Simulation summary

LDA run on AlMo3 (No. 71) finished: mean atomic volume = 14.9 Å³ per atom
GGA-PBEsol run on CrSb2 (chromium diantimonide) (No. 34), +2% [100] uniaxial strain finished: mean atomic volume = 22.1 Å³ per atom [experiment: unstrained CrSb2 (Pnnm): volume 22.59 Å³/atom (diffraction)]
HSE run on La3Pd4Hg4 (Immm) finished: mean atomic volume = 23.4 Å³ per atom
HSE run on AsBCdO5 (No. 152) finished: mean atomic volume = 11.3 Å³ per atom
HSE run on CdP2 (Pna21) finished: mean atomic volume = 23.4 Å³ per atom [experiment: volume 23.07 Å³/atom (diffraction)]
PET-MAD-S 1.6+D3(BJ) (machine-learned potential) run on CTe2 (carbon ditelluride) (No. 60), under an applied pressure of 2 GPa finished: mean atomic volume = 26.8 Å³ per atom
rigid-ion Morse (force field) run on BaCa5O8Zr (No. 71) finished: mean atomic volume = 15.6 Å³ per atom
PET-MAD-S 1.6+D3(BJ) (machine-learned potential) run on Bi4S3Sc4Se8Te (No. 6) finished: mean atomic volume = 26.1 Å³ per atom